Simulation summary

Formula; Symmetry; Method; Volume per atom [Å3/atom]; observed
BiMnO(AsO4); P-1; r2SCAN+U; 13.9; -
hexagonal Zr4AlN3; P63/mmc; r2SCAN meta-GGA; 14.2; -
CuHg2BS4; I-42m; r2SCANh; 19.4; -
ScNiAl2; Cmcm; DFT (PBEsol); 15.6; -
tetragonal SnGa2Te; I-42d; HSE06+D3; 28.7; -
KCaSiO3(OH); P21; r2SCANh; 12.6; -
BiCuTe2; P3m1; r2SCAN meta-GGA; 29.6; -
cubic GaPtGe; F-43m; r2SCAN meta-GGA; 17.7; -
α-Ga2O3; -; r2SCAN meta-GGA; 9.6; Ga2O3 (C2/m): volume 10.44 Å³/atom (273 K, diffraction)
orthorhombic Nb2TiUO10; Fddd; r2SCAN meta-GGA; 13.6; volume 13.14 Å³/atom (diffraction)
orthorhombic ZnPm6Se4; Cmcm; r2SCAN+rVV10; 27.2; -
tetragonal Ga2Co5Fe; P4/mmm; revTPSS; 11.1; -